First-principles data

According to DFT (PBE), CaWO₄ (No. 88) has a bulk modulus B of 72 GPa. Experimentally, it has a bulk modulus of 74 GPa (scheelite, powder, ADXRD in diamond-anvil cell). According to vdW-DF2, SmBiW₂O₉ (No. 62) has a cell parameter a of 33.281 Å, a cell length b of 5.827 Å and a lattice parameter c of 4.090 Å. Experimentally, it has a = 32.38, b = 5.664, c = 3.996 Å (293 K, diffraction, on the paper's own axes). At the RPBE level, Ba3Ho2P4S16 (Pbcn) shows an enthalpy of formation of -1.13 eV atom⁻¹. At the revPBE+D3 level, trigonal Mg₃Bi₂ shows a shear modulus of a randomly oriented polycrystal of 19.9 GPa, an isotropic modulus of elasticity E of 51.7 GPa, an effective isotropic Poisson ratio of 0.302, a C11 of 69.1 GPa, a C12 of 38.3 GPa and a C13 of 24.0 GPa. Measurements on Mg3Bi2 (P-3m1) find a shear modulus of 13.4 GPa (resonant ultrasound spectroscopy) and a Young's modulus of 36 GPa (by resonant ultrasound spectroscopy). According to rev-vdW-DF2, NaCl-type NaBr has a shear modulus of a randomly oriented polycrystal of 13.0 GPa, an isotropic modulus of elasticity E of 32.6 GPa, an effective isotropic Poisson ratio of 0.250, a C11 of 47.1 GPa, a C12 of 9.0 GPa and a C13 of 9.0 GPa. In experiments on NaBr (Fm-3m), the shear modulus is 11.57 GPa (rock salt, 295 K, Hill average of single-crystal constants, ultrasonic pulse), the Young's modulus is 28 GPa (cubic, 293 K, polycrystalline average calculated from single-crystal elastic data), the Poisson's ratio is 0.25 (polycrystal, 298 K), the C11 is 41.53 GPa (single crystal, 240 K) and the C12 is 9.7 GPa (rock-salt, single crystal, 293 K). At the HLE17 level, zinc-blende AlSb (on the r2SCAN+rVV10 structure) shows a calculated band gap of 1.68 eV. As measured, AlSb (F-43m) has a band gap of 1.6 eV (zincblende, 0 K). According to SCAN, FeB-type LaSi has a mean atomic volume of 25.6 Å³ per atom. In the lab, it shows a volume of 25.16 Å³/atom (diffraction). According to r2SCAN meta-GGA, CdI2-type GeI2 (P-3m1) has an enthalpy of formation of -0.31 eV atom⁻¹. When it is measured, the formation enthalpy is -77.83 kJ/mol (powder, 298 K, solution calorimetry). At the rVV10 level, K₃Cr₂P₃S₁₂ (No. 14) (remark: it relaxed far from the starting structure) shows a cell parameter a of 9.684 Å, a cell length b of 11.862 Å, a lattice parameter c of 19.428 Å and an angle β between lattice vectors a and c of 113.54 degrees. At the DFT (PBEsol) level, Ba3MgTa2O9 (P-3m1) (remark: of the electrons alone, at long wavelengths) shows a refr. index of 2.16 and a birefringence Δn of 0.0263. According to revTPSS, lacunar spinel GaNb₄S₈ has a cell parameter a of 9.997 Å. In the lab, it shows a = 10.02 Å (X-ray diffraction). According to r²SCANh, B2 ScCu (Pm-3m) has an enthalpy of formation of -0.26 eV atom⁻¹. According to vdW-DF2, Pb₂NbO₂(SeO₃)₂Cl (No. 4) has a cell parameter a of 8.814 Å, a cell length b of 5.569 Å, a lattice parameter c of 11.035 Å and an angle β between lattice vectors a and c of 111.93 degrees. At the revPBE+D3 level, perovskite KMgF₃ (No. 221) shows an enthalpy of formation of -3.29 eV atom⁻¹. According to HSE06 hybrid DFT, rock-salt BaO (Fm-3m) has a cell parameter a of 5.532 Å. When it is measured, a = 5.54 Å (NaCl type). According to r²SCAN0, B1 CrN (on the r2SCAN structure) has a calculated min. direct gap of 2.95 eV. According to B3LYP, ZnSO₄·7H₂O (No. 19) has a cell parameter a of 6.829 Å, a cell length b of 12.048 Å and a lattice parameter c of 12.261 Å. According to r²SCAN0, α-MoSi₂ has a shear modulus of a randomly oriented polycrystal of 218 GPa, an isotropic modulus of elasticity E of 503 GPa, an effective isotropic Poisson ratio of 0.152, a C11 of 471 GPa, a C12 of 122 GPa and a C13 of 99.6 GPa. As measured, it has a shear modulus of 162.9 GPa (tetragonal, 298 K, sample density 5.966 g/cm3, about 95% dense), a Young's modulus of 400 GPa (298 K), a Poisson's ratio of 0.15 (single crystal, ultrasonic pulse echo at room temperature), a C11 of 410 GPa (C11b, single crystal, 0 K values), a C12 of 104.2 GPa and a C13 of 83.8 GPa. According to rev-vdW-DF2, half-Heusler ErPdBi has a bulk modulus B of 87 GPa. At the rev-vdW-DF2 level, Fe₃Al₂Si₄ (No. 63) shows a mean atomic volume of 12.4 Å³ per atom. When it is measured, the volume is 12.81 Å³/atom (293 K, diffraction). According to r2SCAN meta-GGA, PtTe (R-3m) has a cohesive energy per atom of 4.36 eV atom⁻¹. At the optB88-vdW level, In₄(P₂S₆)₃ (No. 14) shows a cell parameter a of 6.872 Å, a cell length b of 10.633 Å, a lattice parameter c of 18.411 Å and an angle β between lattice vectors a and c of 107.52 degrees. At the r²SCAN+rVV10 level, orthorhombic SiS₂ shows a cell parameter a of 5.537 Å, a cell length b of 9.543 Å and a lattice parameter c of 5.524 Å. Measurements on it find a = 5.564 Å (structure determination, on the paper's own axes). According to BEEF-vdW, Mo₂BC (No. 63) has a C33 of 552 GPa, a C44 of 172 GPa and a C66 of 177 GPa.